Computed values

At the r2SCAN level, the (110) face of double perovskite BYNO (8.9 Å thick film) shows a calculated band gap of 2.74 eV. In experiments on bulk Ba2YNbO6 (Fm-3m), the band gap is 3.8 eV (powder, diffuse reflectance).

At the r2SCAN level, the (11-20) face of trigonal In$_{3}$PAs$_{2}$ [P3m1] (8.5 Å thick film) (remark: doubtful: it includes the strain energy of another functional's geometry) shows a surface formation energy of 0.59 J/m².

According to r2SCAN, the (11-20) face of trigonal HfOTe [P3m1] (5.3 Å thick film) has an electron affinity of 4.16 eV.

At the SevenNet-0 (machine-learned potential) level, a neutral As interstitial in Ta2Nb4AsP5 [Cm] (36-atom cell, from the pure elements) shows a ΔE$_{f}$ of 2.70 eV.

At the r2SCAN level, tetragonal Y$_{2}$Bi$_{3}$SbO$_{8}$Br$_{2}$ [I4mm] shows a formation energy from the elements of -2.20 eV atom⁻¹.

According to r2SCAN, the (001) surface of InCl [Cmcm] (11.3 Å film) has a surface formation energy of 0.15 J/m².

At the HSE06@PBE level, monoclinic B$_{3}$Al$_{2}$As$_{5}$ [C2] shows a calculated band gap of 1.61 eV.

According to PBE, a neutral O-site vacancy (V$_{O}$) (next to 1 Mo) in tetragonal ordered W$_{0.5}$Mo$_{0.5}$O$_{3}$ [P4/nmm] (32-atom host supercell, chemical potentials taken from the elemental phases) (remark: doubtful: it includes the strain energy of another functional's geometry) has a ΔE$_{f}$ of 2.20 eV.

According to PBE, the (001) face of orthorhombic ordered Hf$_{0.2}$Ti$_{0.8}$N [Immm] (22.9 Å thick film) has a workfunction of 3.04 eV.

At the r2SCAN level, the (001) face of platinum (3.9 Å thick film) shows a surface formation energy of 2.10 J/m². In the lab, Pt (Fm-3m) shows a mean surface energy of 2.28 J/m² (solid at melting point).

At the EAM (force field) level, PdAg3 [P-6m2] shows an average volume per atom of 16.5 Å³/atom.

According to PBEsol, the (100) face of monoclinic Fe$_{5}$Ni$_{2}$ [C2/m] (4.1 Å thick film) has a mean NN distance of 2.364 Å, a slab thickness d between the centres of the outermost atoms of 3.033 Å and a separation of the closest pair of atoms of 2.303 Å.

According to SevenNet-l3i5 (machine-learned potential), monoclinic ordered Cd$_{0.2}$Mg$_{0.8}$Te [Cm] has an average volume per atom of 35.0 Å³/atom.

According to r2SCAN, the (100) face of orthorhombic W$_{3}$Ge$_{2}$Si$_{4}$ [Fmm2] (4.6 Å thick film) has a workfunction of 4.77 eV.

According to PBEsol, orthorhombic KYOS [Pmm2] has a low-frequency dielectric constant of 6.8.

According to PBE, rhombohedral InAg$_{3}$O$_{2}$ [R-3m] has a unit-cell edge length a of 6.493 Å and a c of 9.892 Å.